Computed values

We ran MACE-MPA-0 (machine-learned potential) on post-perovskite Fe<sub>2</sub>O<sub>3</sub> (biaxially strained by -2.4% in the (001) plane, cell otherwise fixed) and found that its energy relative to the unstrained structure is 17.11 meV atom⁻¹ and its avg. in-plane stress (+ = tension) is -11.62 GPa. When hexagonal Pu<sub>2</sub>O<sub>3</sub> is calculated with LDA+U, the max. atomic spin moment m<sub>s</sub> is 5.081 μ_B. Experiment gives it an ordered moment of 0.85 μB (β, hexagonal La2O3 type, for Pu). We ran hybrid DFT (HSE06) on GaAl4As5 (space group I-4m2) (+1% uniaxial strain along [110]) (remark: doubtful) and found that its conduction-band effective mass is 0.32 m₀. When SnGeAs<sub>4</sub>Te<sub>8</sub> (space group C2/m, No. 12) is calculated with rev-vdW-DF2, the volume per atom is 28.5 Å3/atom. When Sn<sub>6</sub>Ge<sub>5</sub>Si (space group P3m1, No. 156) (biaxially strained by -2.4% in the (0001) plane, cell otherwise fixed) is calculated with DFT (r2SCAN) (remark: doubtful), the energy relative to the unstrained structure is 14.28 meV atom⁻¹. We ran SevenNet-0 (machine-learned potential) on CMn2 (space group P-3m1, #164) and found that its bulk modulus B is 244 GPa. When C<sub>6</sub>H<sub>8</sub>N<sub>2</sub>Se<sub>2</sub> (space group P2<sub>1</sub>/c, No. 14) is calculated with HSE06+D3(BJ) (remark: doubtful: it includes the strain energy of another functional's geometry), the ΔH<sub>f</sub> is -0.02 eV atom⁻¹. When Rb<sub>2</sub>MoOCl<sub>5</sub> (space group I4mm, No. 107) ((110) in-plane biaxial strain of -1%) is calculated with DFT (PBEsol) (remark: doubtful), the conduction-band effective mass is 1.68 m₀. When TaRh (space group R-3m, No. 166) is calculated with PET-MAD-S 1.6 (machine-learned potential) (remark: without LO-TO splitting), the highest phonon wavenumber at q = 0 (without LO–TO splitting) is 187 1/cm. We ran DFT (r2SCAN) on Ga8Si3GeO4 (space group C2) (+3% biaxial strain in the (100) plane) and found that its longest Ga–neighbour distance in the first coordination sphere is 2.188 angstrom and its perpendicular strain ε<sub>⊥</sub> along the (100) normal is -1.913 %. We ran DFT (r2SCAN) on BaCaCu<sub>8</sub>As<sub>4</sub> (space group C2/m, No. 12) and found that its ΔH<sub>f</sub> is -0.39 eV atom⁻¹. When PtZrSe<sub>3</sub>Te (space group Pm, No. 6) is calculated with MS-B86bl, the N(E) within ~0.2 eV of E<sub>F</sub> is 0.138 states/eV per atom. We ran DFT (r2SCAN) on K<sub>3</sub>NaAg<sub>2</sub>SbBi (space group P1, No. 1) and found that its m<sub>h</sub>* (harmonic average over directions) is 1.068 m₀ and its E − E(Pm order, 48% unlike pairs) is 0.886 meV atom⁻¹. We ran hybrid DFT (HSE06) on V<sub>3</sub>Ta<sub>5</sub> (space group P4/mmm, No. 123) and found that its calculated electronic band gap is 0.00 eV. When Hf<sub>4</sub>ZrSnN<sub>8</sub> (space group Amm2, No. 38) is calculated with DFT (r2SCAN), the volume per atom is 12.0 Å3/atom. When Ca<sub>2</sub>Sn<sub>4</sub>BiSb<sub>3</sub> (space group Pm, No. 6) (P = 8 GPa) is calculated with hybrid DFT (HSE06) (remark: doubtful), the N(E) within ~0.2 eV of E<sub>F</sub> is 0.304 states/eV per atom. We ran r²SCAN+D3(BJ) on C<sub>4</sub>N<sub>4</sub>O<sub>4</sub>Sn (space group P2<sub>1</sub>/c, No. 14) and found that its avg. NN distance at the Sn site (4 neighbors) is 1.989 angstrom. When Mn<sub>8</sub>Sn (space group I4/mmm, No. 139) (under uniaxial strain of +2% in the [001] direction, other dimensions fixed) is calculated with OFR2, the N(E) within ~0.2 eV of E<sub>F</sub> is 1.149 states/eV per atom. We ran DFT (PBEsol) on CaHgAs (space group C2/m, No. 12) and found that its volume per atom is 24.9 Å3/atom. We ran SevenNet-l3i5 (machine-learned potential) on MnAg<sub>3</sub> (space group Pm-3m, No. 221) (remark: not the ground state) and found that its Voigt–Reuss–Hill shear modulus is 23.79 GPa, its E<sub>VRH</sub> is 66.22 GPa, its elastic stiffness c11 is 121.9 GPa, its elastic stiffness c12 is 92.36 GPa, its elastic stiffness c44 is 32.71 GPa and its Poisson's ratio (Voigt–Reuss–Hill average) is 0.392. When C<sub>40</sub>H<sub>24</sub>S<sub>2</sub> (space group P-1, No. 2) (P = 3 GPa) is calculated with r²SCAN+D3(BJ) (remark: doubtful: the cell isn't fully relaxed), the volume per atom is 8.7 Å3/atom. As measured, C40H24S2 (P-1) at ambient pressure has a volume of 10.57 Å³/atom (200 K, diffraction). We ran DFT (r2SCAN) on Li7NbO6 (space group R3) and found that its lattice constant a is 5.510 angstrom, its c is 14.56 angstrom, its theoretical density is 3.091 g cm⁻³, its avg. NN distance r<sub>NN</sub> is 1.912 angstrom, its minimum first-shell distance around O is 1.856 angstrom and its longest O–neighbour distance in the first coordination sphere is 2.078 angstrom. We ran DFT (PBEsol) on ScBiSe<sub>3</sub> (space group P-1, No. 2) and found that its ΔH<sub>f</sub> is -1.00 eV atom⁻¹. When BaCuO<sub>2</sub> (space group Cmmm, No. 65) (uniaxial strain ∥ [010]: +1.6%) is calculated with hybrid DFT (HSE06), the energy relative to the unstrained structure is 2.770 meV atom⁻¹ and the σ<sub>uniaxial</sub> (tensile > 0) is 3.623 GPa. When Hg2Mg4SeTe5 (space group P3m1) is calculated with DFT (PBEsol), the Voigt–Reuss–Hill shear modulus is 12.83 GPa, the E<sub>VRH</sub> is 34.71 GPa, the elastic stiffness c11 is 61.07 GPa, the elastic stiffness c12 is 31.41 GPa and the elastic stiffness c13 is 26.77 GPa. When TiCoNiCu (space group Pmmm, No. 47) is calculated with DFT (r2SCAN), the calculated electronic band gap is 0.00 eV. We ran DFT (PBEsol) on NbPdNi<sub>2</sub>Si<sub>4</sub> (space group Pm, No. 6) and found that its volume per atom is 13.1 Å3/atom. We ran PBEsol+DMFT on WFeNi6 (space group P4/mmm) and found that its calculated electronic band gap is 0.00 eV. We ran DFT (r2SCAN) on MnFe<sub>2</sub>Al<sub>4</sub> (space group R-3m, No. 166) and found that its volume per atom is 13.6 Å3/atom. We ran DFT (PBEsol) on Cd<sub>2</sub>Hg<sub>2</sub>SSe<sub>3</sub> (space group P3m1, No. 156) and found that its Voigt–Reuss–Hill shear modulus is 14.43 GPa, its E<sub>VRH</sub> is 39.71 GPa, its elastic stiffness c11 is 73.65 GPa, its elastic stiffness c12 is 46.49 GPa, its elastic stiffness c13 is 38.61 GPa and its elastic stiffness c33 is 84.69 GPa. We ran DFT (PBEsol) on NpB<sub>2</sub>C (space group R-3m, No. 166) and found that its ΔH<sub>f</sub> is -0.22 eV atom⁻¹. We ran SCAN on Be2GeSiBi4 (space group I-4) (remark: doubtful: it includes the strain energy of another functional's geometry) and found that its ΔH<sub>f</sub> is 0.28 eV atom⁻¹.